rhombohedral Cd<sub>2</sub>Zr<sub>3</sub>Te<sub>8</sub> in R-3m, spin-restricted | r2SCAN+rVV10 | volume per atom: 32.8 Å³ per atom
monoclinic Cu<sub>2</sub>GeI<sub>4</sub> in P2/m | optB86b-vdW | net spin moment: 0.00 μ_B/atom
cubic barium titanate | DFT (r2SCAN) | D<sub>calc</sub>: 6.08 g/cm^3 | ΔE vs. competing phases: 9 meV/atom | atomisation energy per atom: 6.45 eV atom⁻¹ [measured: density 6.02 g/cm³ (cubic)]
cubic Ca<sub>3</sub>Pd<sub>13</sub> in Im-3m | DFT (r2SCAN) | D<sub>calc</sub>: 9.45 g/cm^3 | ΔE vs. competing phases: 55 meV/atom | atomisation energy per atom: 4.10 eV atom⁻¹ | Fermi-level density of states: 1.02 per eV per atom
Rh3Cd2Ge in Cmmm, (100) surface | RPBE | E<sub>ad</sub> of H using RPBE: -0.27 eV | ΔE_CH<sub>3</sub>* (RPBE): 1.26 eV | DFT-RPBE adsorption energy of atomic hydrogen minus that of CH<sub>3</sub>: -1.53 eV
ZnTe, doped with 10^19 cm⁻³ Li, grown at 550 °C with anion share 1 | VASP (PBEsol) (remark: in holes, at the solubility limit) | log10 of the doping limit in cm⁻³: 19.94
Sr3Ti2Nb2O12 in R3 | DFT (r2SCAN) | calculated energy gap: 2.58 eV
orthorhombic Mg<sub>15</sub>Os<sub>6</sub>As<sub>2</sub>H<sub>36</sub> in Imm2 | DFT (r2SCAN) | net spin moment: 0.00 μ_B/atom
Rb6PtTe in Amm2 | rev-vdW-DF2 | D<sub>calc</sub>: 3.28 g/cm^3 | ΔE vs. competing phases: 85 meV/atom | Fermi-level density of states: 0.31 per eV per atom
antiperovskite Li<sub>3</sub>OI | r2SCAN+rVV10 | D<sub>calc</sub>: 3.90 g/cm^3 | ΔE vs. competing phases: 104 meV/atom | atomisation energy per atom: 3.48 eV atom⁻¹
trigonal zirconium nitride chloride in P-3m1 | r2SCAN+D4 | E<sub>form</sub>: -2.18 eV atom⁻¹
TlSe-type thallium indium disulfide(110) | HSE06, with the vacuum from r2SCAN+rVV10 | ionisation energy (IE) of the most stable crystal face calculated with HSE06: 4.75 eV | electron affinity (EA) from the HSE06 hybrid functional: 3.36 eV
triclinic barium uranate(01-1) in P-1 | r2SCAN+rVV10 | VBM depth below vacuum: 5.37 eV
ilmenite-type potassium metaantimonate | HSE06+D3 | E<sub>form</sub>: -1.72 eV atom⁻¹
cubic thorium disulfide(111) in Fm-3m | r2SCAN+rVV10 | VBM depth below vacuum: 6.53 eV
YAg (B<sub>2</sub>) with Ag richness of 1 | DFT (PBE) | mean surface energy: 1.01 J m⁻²
B2 potassium bromide | r2SCAN+U ΔSCF | ΔE<sub>Stokes</sub>(Eu²⁺): 0.13 eV | energy distance of the 5d state of divalent europium below the bottom of the conduction band: 1.28 eV
Y2Te3 in C2/m | hybrid DFT (HSE06) | E<sub>form</sub>: -1.68 eV atom⁻¹
cubic Ra<sub>2</sub>Ir in Fm-3m | r2SCAN+rVV10 | net spin moment: 0.00 μ_B/atom
GaAs:Be ([Be] = 10^18.1 cm⁻³, growth temperature 900 °C, anion share 0.5) | VASP (PBEsol) | log₁₀ of the valence-band hole concentration in cm⁻³: 18.08 | acceptor ionization energy: 0.0202 eV | dopant chemical potential relative to saturation: -1.17 eV
B2 barium selenide | r2SCAN+rVV10 | E<sub>form</sub>: -2.24 eV atom⁻¹ [measured: BaSe (Fm-3m): formation enthalpy -89 kcal/mol (298.15 K)]
Si: silicon with 1 B and 3 O added, and 1 Si removed, in charge state −1, structure d5ddd0 | DFT (r2SCAN) | net change in energy since the start: -0.07 eV
orthorhombic SrOsO<sub>5</sub> in P2<sub>1</sub>2<sub>1</sub>2<sub>1</sub> | r2SCAN+rVV10 | E<sub>form</sub>: -1.75 eV atom⁻¹
tetragonal NaLi<sub>3</sub>Se<sub>2</sub> in P-4m2 | r2SCAN+U ΔSCF, scaled to measurement | energy of the first 4f → 5d absorption band of Eu²⁺: 2.42 eV | photon energy of the Eu²⁺ 5d–4f luminescence: 2.14 eV
monoclinic Pb<sub>7</sub>PtI<sub>16</sub> in C2/m | rev-vdW-DF2 | D<sub>calc</sub>: 6.08 g/cm^3 | ΔE vs. competing phases: 38 meV/atom
monoclinic Nd<sub>4</sub>N<sub>2</sub>Se<sub>3</sub> in C2/m | hybrid DFT (HSE06) (remark: 4f levels left out) | calculated minimum direct energy gap: 2.06 eV
tetragonal cadmium sulfate in I-4 | DFT (r2SCAN) | volume per atom: 14.6 Å³ per atom [measured: CdSO4 (Pmn21): volume 12.12 Å³/atom (diffraction)]
Pt on 3-plane AlP on GaAs(110) | Our DFT code (LDA) | n-type SBH: 1.22 eV | log10 of the midgap density of states: 13.05 per eV and cm² | work of separation W<sub>sep</sub>: 2.23 J m⁻²
SiC: 4H-SiC with 1 N added, and 1 C and 1 Si removed, in charge state −1, structure 9a9a6d | Our DFT code (PBEsol) | net change in energy since the start: -0.36 eV
SiO<sub>2</sub> of zeolite framework type ATO at a temperature of 310 K and a pressure of 1 bar | PBE-D3(BJ) | energy with respect to the quartz polymorph: 8.5 kJ/mol per T
rhombohedral silver bismuth telluride in R-3m | r2SCAN+rVV10 | E<sub>form</sub>: -0.18 eV atom⁻¹
monoclinic FeGaO<sub>2</sub>Cl<sub>2</sub> in P2<sub>1</sub> | r2SCAN+U | net spin moment: 0.00 μ_B/atom